Simulation summary

At the PET-MAD-S 1.6 (machine-learned potential) level, Mo2WNb2 (C2/m, #12) shows a B_0 of 163 GPa.
At the PBEsol level, W2TaZrSi8 (C222, #21) shows a B_0 of 183 GPa.
According to PBE, gallium(III) antimonide (remark: doubtful: the k-mesh, or the interpolation on it, may be too coarse) has a B_0 of 45 GPa. When it is measured, the bulk modulus is 56.5 GPa.
According to PET-MAD-S 1.6 (machine-learned potential), AlHf3C (Cmcm, #63) has a B_0 of 126 GPa.
At the PBEsol level, Rb4PCl (Pmn21) shows a B_0 of 9 GPa.
At the PET-MAD-S 1.6 (machine-learned potential) level, Nb6SiC2N3 (Amm2, #38) shows a B_0 of 241 GPa.
At the PBE level, MoSi3C4 (P3m1) shows a B_0 of 214 GPa.
At the PBE level, NiCuAl2 (P4/mmm) shows a B_0 of 137 GPa.
According to MACE-MPA-0 (machine-learned potential), Ti2W3SiC6 (P-62m, #189) has a B_0 of 216 GPa.
At the PBEsol level, Sn3Mg4SiN8 (P3m1, #156) shows a B_0 of 130 GPa.
According to MACE-MPA-0 (machine-learned potential), Li12Cl9IBr2 (C2/m) has a B_0 of 31 GPa.
At the MACE-MPA-0 (machine-learned potential) level, ZnLa3O4 (P-43m, #215) shows a B_0 of 79 GPa.
At the r2SCAN level, WMoScCsO8 (P3m1, #156) shows a B_0 of 30 GPa.
According to MACE-MPA-0 (machine-learned potential), Al2GaP2As (Cm, #8) has a B_0 of 88 GPa.
At the PBE level, YKC4 (C2/m, #12) shows a B_0 of 40 GPa.
At the PET-OMat-S (machine-learned potential) level, TaSiC2 (R3m, #160) shows a B_0 of 193 GPa.
According to LDA, SnTiS4 (Imma, #74) has a B_0 of 48 GPa.
At the PBE level, CaZrS3 (R32) shows a B_0 of 66 GPa.
At the MACE-MPA-0 (machine-learned potential) level, Sn2Au2CuMn3 (Amm2, #38) shows a B_0 of 81 GPa.
At the PET-OMAD-S+D3(BJ) (machine-learned potential) level, Sc2GaIn3N6 (C2/m) shows a B_0 of 205 GPa.
According to PBE, Ba4Zr2SnPbO12 (I4/mmm) has a B_0 of 134 GPa.
According to MACE-MPA-0 (machine-learned potential), CuNi2Ir (Pmmm, #47) has a B_0 of 207 GPa.
At the PET-OMat-S (machine-learned potential) level, Hg2Zn3S5 (R3m) shows a B_0 of 59 GPa.
At the r2SCAN level, GaAlAg2Te4 (I-4, #82) shows a B_0 of 47 GPa.
At the PET-OMat-S (machine-learned potential) level, GaFe2N3 (Imm2, #44) shows a B_0 of 180 GPa.
According to SevenNet-l3i5 (machine-learned potential), GaAlSc6Y2N10 (P1, #1) has a B_0 of 181 GPa.
According to MACE-MPA-0 (machine-learned potential), Zn3Ga2AlIn3O12 (Cm, #8) has a B_0 of 153 GPa.
According to LDA, WRbN2F (P4/mmm, #123) has a B_0 of 186 GPa.
According to PBE, B2 MgLa (Pm-3m, #221) has a B_0 of 34 GPa.
At the PET-OMat-S (machine-learned potential) level, face-centered cubic ruthenium metal shows a B_0 of 293 GPa. When Ru (P63/mmc) is measured, the bulk modulus is 321 GPa.
According to PET-MAD-S 1.6 (machine-learned potential), Pb2Cd3HgSe2Te4 (Cm) has a B_0 of 31 GPa.
At the PBEsol level, NiCdZnSn (P3m1) shows a B_0 of 78 GPa.